Calculated properties

r2SCANh predicts that InAl2N3 (Cmc21) has a high-frequency relative permittivity of 4.88, a frequency of the lowest-lying optic mode at the zone centre of 108 cm^-1 and a maximum zone-center phonon frequency with LO-TO splitting of 855 cm^-1.
r2SCAN0 gives orthorhombic perovskite ScAlO₃ a high-frequency relative permittivity of 3.71, a frequency of the lowest-lying optic mode at the zone centre of 154 cm^-1 and a maximum zone-center phonon frequency with LO-TO splitting of 846 cm^-1.
r2SCAN meta-GGA predicts that CaGa₂S₄ (Cccm) has a high-frequency relative permittivity of 5.17, a frequency of the lowest-lying optic mode at the zone centre of 58 cm^-1, a maximum zone-center phonon frequency with LO-TO splitting of 413 cm^-1 and an average frequency ω_avg of the polar lattice vibrations of 150 cm^-1.
PBE0 predicts that YAlO₃ (Pnma) has a high-frequency relative permittivity of 3.69, a frequency of the lowest-lying optic mode at the zone centre of 130 cm^-1 and a maximum zone-center phonon frequency with LO-TO splitting of 771 cm^-1. In the lab, YAlO3 (Pnma) shows an electronic permittivity of 3.677 (orthorhombic distorted perovskite (Pbnm), single crystal, along a, 300 K, spectroscopic ellipsometry).
r2SCAN meta-GGA gives β-Ag₂MoO₄ a high-frequency relative permittivity of 4.81, a frequency of the lowest-lying optic mode at the zone centre of 58 cm^-1 and a maximum zone-center phonon frequency with LO-TO splitting of 863 cm^-1.
HSE06, on the structure from r2SCAN+U gives Gd₃CuO₆ (Cmmm) a high-frequency relative permittivity of 4.62.
r2SCAN0 predicts that Ba2ZnO3 (C2/c) has a high-frequency relative permittivity of 3.63, a frequency of the lowest-lying optic mode at the zone centre of 55 cm^-1 and a maximum zone-center phonon frequency with LO-TO splitting of 644 cm^-1.
r2SCANh gives Pr₂Ti₂O₅S₂ (I4/mmm) a high-frequency relative permittivity of 5.76, a frequency of the lowest-lying optic mode at the zone centre of 47 cm^-1 and a maximum zone-center phonon frequency with LO-TO splitting of 1051 cm^-1.
PBE0 predicts that cubic PbZrO₃ has a high-frequency relative permittivity of 5.68, a frequency of the lowest-lying optic mode at the zone centre of -133 cm^-1 and a maximum zone-center phonon frequency with LO-TO splitting of 698 cm^-1. In the lab, PbZrO3 (Pbam) shows an electronic permittivity of 4.8.
r2SCANh predicts that Ca₂Sn₃O₈ (C2/m) has a high-frequency relative permittivity of 3.31, a frequency of the lowest-lying optic mode at the zone centre of 123 cm^-1 and a maximum zone-center phonon frequency with LO-TO splitting of 676 cm^-1.
r2SCAN meta-GGA gives pyrochlore Lu₂Ti₂O₇ a high-frequency relative permittivity of 5.47, a frequency of the lowest-lying optic mode at the zone centre of -18 cm^-1 and a maximum zone-center phonon frequency with LO-TO splitting of 802 cm^-1.
HSE06 hybrid DFT predicts that Na3HfTaSi3O12 (Cc) has a high-frequency relative permittivity of 2.81, a frequency of the lowest-lying optic mode at the zone centre of 59 cm^-1 and a maximum zone-center phonon frequency with LO-TO splitting of 1144 cm^-1.
r2SCANh gives MgZnSnO4 (Imma) a high-frequency relative permittivity of 3.49, a frequency of the lowest-lying optic mode at the zone centre of 119 cm^-1 and a maximum zone-center phonon frequency with LO-TO splitting of 712 cm^-1.
r2SCANh predicts that AgHg₂BS₄ (Pmn2₁) has a high-frequency relative permittivity of 7.30, a frequency of the lowest-lying optic mode at the zone centre of 21 cm^-1 and a maximum zone-center phonon frequency with LO-TO splitting of 648 cm^-1.
r2SCAN meta-GGA predicts that MgSiAsP (I2₁2₁2₁) has a high-frequency relative permittivity of 8.19.
HSE06, on the structure from r2SCAN+U gives Ba₂V₃O₉ (P2₁) a high-frequency relative permittivity of 3.61.
r2SCANh gives CaTa₂O₆ (Pnma) a high-frequency relative permittivity of 4.33, a frequency of the lowest-lying optic mode at the zone centre of 49 cm^-1 and a maximum zone-center phonon frequency with LO-TO splitting of 921 cm^-1.
HSE06, on the structure from r2SCAN+U gives γ-CoV₂O₆ (P-1) a high-frequency relative permittivity of 5.12.
HSE06 hybrid DFT gives orthorhombic LaScO₃ a high-frequency relative permittivity of 4.30, a frequency of the lowest-lying optic mode at the zone centre of 93 cm^-1 and a maximum zone-center phonon frequency with LO-TO splitting of 673 cm^-1.
r2SCANh predicts that Zn₂SiS₄ (I-42m) has a high-frequency relative permittivity of 4.92, a frequency of the lowest-lying optic mode at the zone centre of 103 cm^-1 and a maximum zone-center phonon frequency with LO-TO splitting of 567 cm^-1.
r2SCAN+U predicts that LuWO4 (P-1) has a high-frequency relative permittivity of 5.67.
HSE06 hybrid DFT gives Er₂(SO₄)₃ (Pbcn) a high-frequency relative permittivity of 2.31, a frequency of the lowest-lying optic mode at the zone centre of 37 cm^-1 and a maximum zone-center phonon frequency with LO-TO splitting of 1306 cm^-1.
r2SCAN meta-GGA predicts that Bi₄Te₅S (R-3m) has a high-frequency relative permittivity of 20.65.
r2SCAN meta-GGA gives Cs₂Li₃GaO₄ (Ibam) a high-frequency relative permittivity of 3.22, a frequency of the lowest-lying optic mode at the zone centre of 49 cm^-1 and a maximum zone-center phonon frequency with LO-TO splitting of 647 cm^-1.